First-principles data

Q: What does rigid-ion Morse (force field) give for orthorhombic GeSi2O6 (C222) (under biaxial strain of -1.6% in the (010) plane)?
A: The strain-induced change in total energy is 4.405 meV/atom and the half-trace of the in-plane stress tensor (compression negative) is -2.980 GPa.

Task: estimate the GGA-PBEsol result for trigonal CoAgSn2 (P-3m1).
Answer: ΔEf -0.05 eV/atom

Measurements on unstrained ZrO2 (P21/c) find a volume of 11.72 Å³/atom (diffraction).
Q: What does PET-OMat-S+D3(BJ) (machine-learned potential) give for anatase-type zirconium dioxide (uniaxial strain ε = +1.5% along [001])?
A: The average volume per atom is 14.5 Å3/atom.

Task: estimate the rigid-ion Morse (force field) result for tetragonal ordered BaZr0.5Ti0.5O3 (P4/mmm) (under biaxial strain of -2.25% in the (001) plane).
Answer: average volume per atom 13.4 Å3/atom

Task: estimate the r2SCAN meta-GGA result for triclinic RbCoZn3F9 (P1).
Answer: theoretical E_CBM − E_VBM over the mesh k-points only (may exceed the true Eg, taken as 0 if below 0.1 eV) 1.84 eV

Task: estimate the r2SCAN meta-GGA result for tetragonal IrRhAl2 (P4/mmm).
Answer: D(E) averaged from about 0.2 eV below to about 0.2 eV above EF 0.254 states/eV per atom and average band velocity magnitude at EF 4.641 10⁵ m/s

Task: estimate the CHGNet 0.3.0 (machine-learned potential) result for monoclinic NiCu (C2/m) (uniaxial strain ε = -1.2% along [010]).
Answer: average volume per atom 11.2 Å3/atom

Task: estimate the GGA-PBEsol result for distorted inverse spinel lithium copper vanadate (under biaxial strain of -1.5% in the (010) plane) (remark: doubtful).
Answer: half-trace of the in-plane stress tensor (compression negative) -2.970 GPa

Q: What does WC+SOC give for trigonal NbWCN (P3m1)?
A: The D(E) averaged from about 0.2 eV below to about 0.2 eV above EF is 0.142 states/eV per atom.

Task: estimate the r2SCAN meta-GGA result for trigonal ordered Si0.5Ge0.25Sn0.25 (P3m1) (under biaxial strain of +1.5% in the (0001) plane).
Answer: lowest zone-centre optic mode frequency (negative when imaginary) 62.09 cm⁻¹

Task: estimate the GGA-PBE result for orthorhombic ordered Si0.5Ge0.5 (Imm2) (under biaxial strain of +1% in the (001) plane).
Answer: strain-induced change in total energy 2.377 meV/atom and half-trace of the in-plane stress tensor (compression negative) 1.718 GPa

In experiments on unstrained LiC6 (P6/mmm), the highest zone-centre phonon is 1595 cm⁻¹ (Raman).
Task: estimate the GGA-PBEsol result for hexagonal LiC6 (P6/mmm) (under biaxial strain of +3% in the (0001) plane) (remark: without LO-TO splitting).
Answer: highest phonon wavenumber at q = 0 (without LO–TO splitting) 1235 cm⁻¹

Q: What does GGA-PBEsol give for cubic TiCo2Be (Fm-3m)?
A: The ΔEf is -0.46 eV/atom.

When unstrained Pd (Fm-3m) is measured, the volume is 14.71 Å³/atom (diffraction).
Q: What does PW91 give for Pd (Fm-3m) (-2% biaxial strain in the (001) plane)?
A: The average volume per atom is 15.2 Å3/atom.

Q: What does GLLB-SC give for CuAuRe2O8 (I-4)?
A: The theoretical direct band gap is 1.954 eV.

Q: What does GGA-PBEsol give for rhombohedral Ce2SrPbO6 (R3)?
A: The hole conductivity effective mass (directional harmonic mean) is 4.243 m₀.